[BLYP] Hf2OSe (space group P63/mmc): density of states within about 0.2 eV of the Fermi level = 0.324 states/eV per atom
[r²SCAN] BeCd4SeTe4 (space group Imm2): volume = 31.1 Å³/atom
[r²SCAN] W2Ru2GeSi7 (space group P4mm): formation energy = -0.21 eV/atom
[HSE] YNbO4 (space group C2/m): calculated band gap = 4.87 eV [lab value: YNbO4 (monoclinic fergusonite, C2/c): band gap 4.55 eV (powder, UV-vis diffuse reflectance)]
[HSE03] Sc3GaN4 (space group Cmmm): calculated smallest direct gap = 1.359 eV
[GGA-PBEsol] LaBiO4 (space group C2/c): lowest optical phonon at the zone centre (negative if imaginary) = 91.69 cm⁻¹
[AM05] omega-phase Ti (remark: doubtful: the average over energy may be far from the value at the Fermi level itself, and can even change the other way): density of states within about 0.2 eV of the Fermi level = 1.002 states/eV per atom
[rev-vdW-DF2] Zr5TaAl3C3 (space group Cm) (remark: doubtful: it includes the strain energy of another functional's geometry): energy of mixing from Zr2AlC and Ta2AlC in the R3m structure = -10.45 meV/atom
[r2SCAN+D3(BJ)-ATM] TiAlO3 (space group R-3), under biaxial strain of +0.5% in the (0001) plane: volume = 9.5 Å³/atom
[BLYP] In2O3 (space group P6_3/mmc), at p = 6 GPa: lowest optical phonon at the zone centre (negative if imaginary) = 28.36 cm⁻¹
[HSE] GeSi7 (space group Cm), under biaxial strain of -2.4% in the (001) plane: calculated smallest direct gap = 1.508 eV, energy relative to the unstrained cell = 15.19 meV/atom, mean in-plane stress, positive in tension = -5.093 GPa
[HSE] Ti3Pt4 (space group I4/mmm), uniaxial strain ∥ [100]: -1.6%: calculated band gap = 0.00 eV
[HSEsol] Eu2Pd4AsP3 (space group Amm2): volume = 17.2 Å³/atom
[r²SCAN] CsRbSn2O3 (space group R-3m), at p = 3 GPa: volume = 22.7 Å³/atom
[r²SCAN] BeSe2 (space group C2/m) (remark: doubtful): volume = 19.1 Å³/atom
[AM05] Sr2Ca4Te3Se3 (space group C2/m) (remark: doubtful: it includes the strain energy of another functional's geometry): energy of mixing from SrCa2Te3 and SrCa2Se3 in the Immm structure = 22.64 meV/atom
[GGA-PBEsol] GeSi3C3Sn (space group R3m): elastic Debye temperature = 552.3 K
[HSE] GeSi2 (space group Imm2): calculated smallest direct gap = 1.620 eV
[r²SCAN] SrLaAu2P2 (space group P-3m1): density = 8.265 g/cm³, mean distance to the nearest neighbour = 2.737 Å, lattice constant a = 4.296 Å, lattice constant c = 8.579 Å, mean distance from the Au site to its 3 nearest neighbours = 2.482 Å
[HSE] ScGa3Se4Te2 (space group C2): calculated band gap = 0.00 eV
[SCAN+rVV10] β-MgAgSb (space group P4/nmm), +0.75% biaxial strain in the (100) plane: volume = 21.9 Å³/atom [lab value: unstrained MgAgSb (I-4c2): volume 22.27 Å³/atom (diffraction)]
[SCAN+rVV10] MgHfAu2 (space group Fm-3m): density of states within about 0.2 eV of the Fermi level = 0.449 states/eV per atom, mean Fermi velocity = 7.396 10⁵ m/s
[GGA-PBEsol] CaAg2TiS4 (space group I-4): electron effective mass = 0.99 m_e
[vdW-DF2] WCo2Ni (space group I4/mmm): volume = 12.5 Å³/atom
[r²SCAN] InGaS2 (space group I4/mcm) (remark: without LO-TO splitting): highest zone-center phonon = 397 cm-1
[GGA-PBEsol] Nb2TaC3 (space group Immm): longitudinal speed of sound in a polycrystal = 7.813 km/s, transverse speed of sound in a polycrystal = 4.634 km/s, elastic Debye temperature = 687.2 K
[HSE03] TiTeSe2S2 (space group P-1), +1.2% biaxial strain in the (100) plane: calculated smallest direct gap = 0.461 eV
[r²SCAN] BaMgAg2Al2 (space group P-3m1) (remark: without LO-TO splitting): highest zone-center phonon = 267 cm-1
[GGA-PBEsol] NbRuCu (space group I4mm): bulk modulus = 222 GPa
[GGA-PBEsol] RbNiBiF6 (space group P3) (remark: doubtful): electron effective mass = 5.87 m_e
[r2SCAN+D4] Rb3SeO4H (space group P-43m) (remark: without LO-TO splitting): highest zone-center phonon = 852 cm-1
[GGA-PBEsol] Ga3AlBP5 (space group Imm2): bulk modulus = 96 GPa